Simulation summary

CsVSSe2 (P-1, triclinic)
functional: LDA
net spin moment: 0.07 Bohr magnetons per atom

TaNbMoRh (P4mm, tetragonal)
functional: HSE06
formation energy from the elements: -0.40 eV atom⁻¹

NbAlCo4 (F-43m, cubic)
functional: PET-OMat-S (machine-learned potential)
remark: without LO-TO splitting
highest Γ-point phonon frequency: 386 cm⁻¹

ScZr3 (P-6m2, hexagonal)
functional: PBEsol
V/N: 22.6 A^3/atom

LaBiO2Br2 (P4mm)
functional: PBEsol
V/N: 20.6 A^3/atom

CaMg2Sb2 (P-3m1, trigonal)
functional: PBEsol
V/N: 27.9 A^3/atom
experiment: volume = 28.51 Å³/atom (diffraction)

L12 NbCo3 (Pm-3m)
functional: PBEsol
lowest zone-center optical phonon frequency (negative if imaginary): 191.9 cm⁻¹

ScCuMnGe2 (I-4m2, tetragonal), at the lattice parameters of YCuMnGe2
functional: PBEsol+SOC
net spin moment: 0.62 Bohr magnetons per atom

OsSn (P213, cubic)
functional: HSE06
calculated lowest direct band-gap energy E_dir: 0.709 eV

TiVWCo (Imm2, orthorhombic)
functional: HSE06
V/N: 13.6 A^3/atom

ZrRu3O8 (Immm, orthorhombic)
functional: vdW-DF
calculated energy gap: 0.00 eV

AgCu2PS4 (Pmn21), +2.4% uniaxial strain along [010]
functional: r2SCAN
lowest zone-center optical phonon frequency (negative if imaginary): 41.00 cm⁻¹
mean electronic dielectric constant ε_∞: 7.843
long-wavelength refractive index n_∞ averaged over polarisation directions: 2.800

Zr2MoPd (P4/mmm, tetragonal)
functional: MS2
remark: doubtful: it includes the strain energy of another functional's geometry
formation energy from the elements: -0.41 eV atom⁻¹

Ga2NAs (P3m1, trigonal), under biaxial strain of +0.5% in the (0001) plane
functional: PBEsol
DOS near E_F (about ±0.2 eV): 0.138 states/eV per atom
ħω_p (directional average): 2.565 eV
intraband plasma frequency ω_p (E ∥ ab): 2.843 eV
free-carrier plasma energy in the c direction: 1.892 eV
product of resistivity and electron mean free path, averaged over directions: 43.22 10⁻¹⁶ Ω m²
in-plane ρλ product: 34.78 10⁻¹⁶ Ω m²

ScGa2AlN4 (P-42m, tetragonal), under biaxial strain of -0.8% in the (100) plane
functional: PET-OMat-S (machine-learned potential)
V/N: 12.1 A^3/atom

NaRa2O6Br (Fm-3m, cubic), at the lattice parameters of NaRa2O6I
functional: r2SCAN
remark: doubtful
static ε_r: 14.0

K2NaLiSSe (Pmm2, orthorhombic), under biaxial strain of -1% in the (100) plane
functional: r2SCAN+D3(BJ)
E(ε) − E(0): 0.883 meV/atom
average in-plane stress (tensile positive): -0.589 GPa

BaSrPtBr (P21/m, monoclinic)
functional: HSE06
formation energy from the elements: -1.39 eV atom⁻¹

Ag2SiSe3 (P21/c), -3.6% uniaxial strain along [010]
functional: HSE06
a-axis lattice constant: 7.042 Å
lattice constant b: 6.750 Å
lattice parameter c: 14.11 Å
ρ: 5.382 g/cm^3
average distance from each atom to its closest neighbor: 2.397 Å
shortest Si–X distance (X in the first shell): 2.242 Å

Sc2HfAu2 (P-3m1, trigonal)
functional: PET-MAD-S 1.6 (machine-learned potential)
bulk modulus K: 107 GPa

NaZr2PTe2 (R-3m)
functional: r2SCAN
remark: without LO-TO splitting
highest Γ-point phonon frequency: 347 cm⁻¹

MgCdZnS3 (Cm, monoclinic)
functional: PBEsol+U
conduction-band effective mass: 0.19 mₑ

Ta2Si (I4/mcm, tetragonal)
functional: vdW-DF3-opt2
remark: without LO-TO splitting
highest Γ-point phonon frequency: 431 cm⁻¹

Ba2SnPbO6 (C2/m, monoclinic), uniaxial strain ∥ [100]: +2%, transverse dimensions constant
functional: DD-r2SCANH
calculated energy gap: 1.68 eV